Simulation summary

## rhombohedral Ti2CN (space group R-3m, rhombohedral)
r2SCAN meta-GGA results
cell volume per atom: 9.8 A^3/atom

## orthorhombic AuGa (space group Pnma, orthorhombic)
DFT (PBEsol) results
cell volume per atom: 17.4 A^3/atom
expt.: volume = 17.14 Å³/atom (diffraction)

## half-Heusler TiPtSn (space group F-43m, cubic)
HSE06 hybrid DFT results
cell volume per atom: 19.5 A^3/atom
expt.: volume = 19.48 Å³/atom (diffraction)

## tetragonal Ni5GeP (space group P4/mmm, tetragonal)
r2SCAN meta-GGA results
cell volume per atom: 11.3 A^3/atom

## Zr3Fe (space group Cmcm)
DFT (PBEsol) results
cell volume per atom: 19.2 A^3/atom
expt.: volume = 20.09 Å³/atom (diffraction)

## tetragonal Ti4CrC4 (space group I4/m, tetragonal)
r2SCAN meta-GGA results
cell volume per atom: 11.0 A^3/atom

## tetragonal SrN2 (space group I4/mmm, tetragonal)
r2SCAN meta-GGA results
cell volume per atom: 15.4 A^3/atom

## tetragonal Hf4Ni3As8 (space group P-4m2, tetragonal)
r2SCAN meta-GGA results
cell volume per atom: 16.7 A^3/atom

## trigonal Ge2Te3 (space group P-31m, trigonal)
r2SCAN meta-GGA results
cell volume per atom: 36.6 A^3/atom

## alpha-BeH2 (space group Ibam)
r²SCAN+rVV10 results
cell volume per atom: 7.7 A^3/atom
expt.: volume = 8.09 Å³/atom (diffraction)

## triclinic Ag3Hf2F14 (space group P-1, triclinic)
r2SCAN meta-GGA results
cell volume per atom: 14.8 A^3/atom
expt.: Ag3Hf2F14 (C2/m): volume = 14.76 Å³/atom (diffraction)

## hexagonal Hf3Nb2Ga3 (space group P6_3/mcm, hexagonal)
r2SCAN meta-GGA results
cell volume per atom: 18.4 A^3/atom
expt.: volume = 18.30 Å³/atom (diffraction)

## orthorhombic AgMg2F5 (space group Cmcm, orthorhombic)
HSE06 hybrid DFT results
cell volume per atom: 12.7 A^3/atom

## Ca5V3O12 (space group P212121)
r²SCAN+U results
cell volume per atom: 14.1 A^3/atom

## tetragonal Zr5Te4 (space group I4/m, tetragonal)
r2SCAN meta-GGA results
cell volume per atom: 25.4 A^3/atom
expt.: volume = 24.74 Å³/atom (293 K, diffraction)

## rhombohedral ordered Zr0.75Ti0.25N (space group R-3m, rhombohedral)
DFT (PBEsol) results
cell volume per atom: 11.2 A^3/atom

## tetragonal CaSnSe2 (space group I4_1/amd, tetragonal)
r²SCAN+rVV10 results
cell volume per atom: 26.6 A^3/atom

## orthorhombic AlSI (space group Pca2_1, orthorhombic)
r2SCAN meta-GGA results
cell volume per atom: 32.6 A^3/atom

## monoclinic Mg2ZnS3 (space group Cc, monoclinic)
r²SCAN+rVV10 results
cell volume per atom: 21.4 A^3/atom

## orthorhombic CaZn2O3 (space group Imm2, orthorhombic)
r2SCAN meta-GGA results
cell volume per atom: 13.4 A^3/atom

## orthorhombic Sc3Ni2Zn3 (space group Cmcm, orthorhombic)
r2SCAN meta-GGA results
cell volume per atom: 16.5 A^3/atom

## triclinic AgCrO4 (space group P-1, triclinic)
HSE06 hybrid DFT results
cell volume per atom: 16.1 A^3/atom

## monoclinic LaBi3S6 (space group P2_1/m, monoclinic)
r²SCAN+rVV10 results
cell volume per atom: 24.7 A^3/atom

## W2CoB2 (space group Immm)
DFT (PBEsol) results
cell volume per atom: 10.1 A^3/atom
expt.: volume = 10.26 Å³/atom (diffraction)

## orthorhombic LiNi2Rh (space group Cmmm, orthorhombic)
r2SCAN meta-GGA results
cell volume per atom: 11.6 A^3/atom

## tetragonal Ti2TaGe2 (space group P4/mbm, tetragonal)
r2SCAN meta-GGA results
cell volume per atom: 16.0 A^3/atom

## D03 Fe3Al
OFR2 results
cell volume per atom: 11.5 A^3/atom

## trigonal MgAu3Ga2 (space group P-3m1, trigonal)
r2SCAN meta-GGA results
cell volume per atom: 17.2 A^3/atom

## Nb2CS MAX phase (space group P63/mmc)
r2SCAN meta-GGA results
cell volume per atom: 13.8 A^3/atom

## Bi(SO4)F (space group C2/m)
r2SCAN meta-GGA results
cell volume per atom: 14.7 A^3/atom

## rhombohedral LaUN2 (space group R-3m, rhombohedral)
r2SCAN meta-GGA results
cell volume per atom: 16.3 A^3/atom

## MgSO4 (space group Cmcm)
r2SCAN meta-GGA results
cell volume per atom: 11.0 A^3/atom
expt.: volume = 11.03 Å³/atom (300 K, diffraction)